DFT results

mTASK gives MnCuZn6 (P4/mmm) (+2% biaxial strain in the (001) plane, other dimensions held) a total magnetic moment per atom of 0.5 μB per atom.
r2SCAN+SOC gives L10 NiPd a total magnetic moment per atom of 0.6 μB per atom.
DFT-HSE06 predicts that MgCo5 (P-62m) has a total magnetic moment per atom of 1.6 μB per atom.
mBJ gives ZnCrF6 (R-3) (-2.4% uniaxial strain along [0001]) a total magnetic moment per atom of 0.2 μB per atom.
DFT-HSE06 predicts that rosiaite-type MnSb2O6 has a total magnetic moment per atom of 0.6 μB per atom. Measurements on it find a saturation moment per atom of 0.5444 μB (powder, in a saturating field, 2.4 K, pulsed-field magnetisation up to 25 T).
DFT-HSE06 gives Fr2Mn2BrCl5 (Amm2) (+2.4% uniaxial strain along [100], other dimensions held) (remark: not the ground state) a total magnetic moment per atom of 1.0 μB per atom.
AM05 predicts that CrCo5 (Cmmm) (remark: doubtful) has a total magnetic moment per atom of 0.6 μB per atom.
DFT (LDA) gives FePdCu2 (P4mm) (+2% uniaxial strain along [100], other dimensions held) a total magnetic moment per atom of 0.7 μB per atom.